Q: What does DFT-HSE06 give for VWRhPt [Pmmm, no. 47] (sheared by +3% between the [100] and [001] axes)?
A: The softest optical mode frequency at q = 0 (negative if unstable) is 110.9 cm-1.

Q: What does mBEEF give for Y2TeH4 [R-3m]?
A: The E_f is -0.89 eV atom⁻¹.

Q: What does DFT-PBEsol give for cubic BaNbO3?
A: The mean density of states in a window of roughly ±0.2 eV centred on EF is 0.241 states/eV per atom.

Q: What does DFT-PBEsol give for Nb2Ni [I4/mcm, no. 140] ((100) biaxial strain, ε∥ = +2.4%, ε⊥ = 0) (remark: without LO-TO splitting)?
A: The highest phonon wavenumber at q = 0 (without LO–TO splitting) is 281 cm-1.

Task: estimate the DFT-r2SCAN result for Cd3Mg2Se2Te3 [R3m, no. 160].
Answer: calculated band gap 1.00 eV

Q: What does DFT-r2SCAN give for Hf4ZnAlC2 [P-6m2, no. 187]?
A: The mass per unit volume is 10.49 g/cm^3, the mean nearest-neighbour (NN) spacing is 2.443 angstrom, the cell parameter a is 3.261 angstrom, the unit-cell parameter c is 14.27 angstrom and the mean bond length between the C site and its 6 nearest neighbours is 2.264 angstrom.

Q: What does DFT-r2SCAN give for MgZn6Se6Te [R3m]?
A: The directional harmonic mean hole mass ⟨1/mh*⟩⁻¹ is 0.464 m₀.

In experiments on SiC (3-layer polytype, F-43m), the highest zone-centre phonon is 795 cm⁻¹ (Raman).
Q: What does GFN1-xTB (tight binding) give for carborundum [P42/mnm, no. 136] (remark: without LO-TO splitting)?
A: The highest phonon wavenumber at q = 0 (without LO–TO splitting) is 764 cm-1.

Q: What does DFT-HSE06 give for ScYN2 [P4mm, no. 99]?
A: The calculated band gap is 1.00 eV.

Task: estimate the DFT-r2SCAN result for CsBaSrO6I [R3, no. 146].
Answer: compression modulus 53 GPa

Task: estimate the DFT (LDA) result for Mn3ZnO4 [P-43m, no. 215] (remark: not the ground state).
Answer: calculated band gap 0.00 eV

Q: What does PET-MAD-S 1.6 (machine-learned potential) give for SrCaMg4Si2Sn2 [Amm2, no. 38] (remark: without LO-TO splitting)?
A: The highest phonon wavenumber at q = 0 (without LO–TO splitting) is 318 cm-1.

Task: estimate the DFT-HSE06 result for TaW3Mo3Al [R3, no. 146] (in the unit cell of TaNb3Mo3Al).
Answer: calculated band gap 0.00 eV

Q: What does GFN1-xTB (tight binding) give for h-boron nitride (sheared by +2.4% between the [11-20] and [0001] axes)?
A: The ΔE vs. the undeformed cell is 0.006 meV/atom and the shear stress τ is 0.007 GPa.

Task: estimate the DFT-PBEsol result for MnPdCuGe2 [I-4m2, no. 119].
Answer: mean density of states in a window of roughly ±0.2 eV centred on EF 0.345 states/eV per atom, spin polarization near EF 1.25 % and largest single-site spin moment (m_max) 3.811 μB

Task: estimate the LAK result for V2O [P-3m1, no. 164].
Answer: atomic volume 10.8 Å³/atom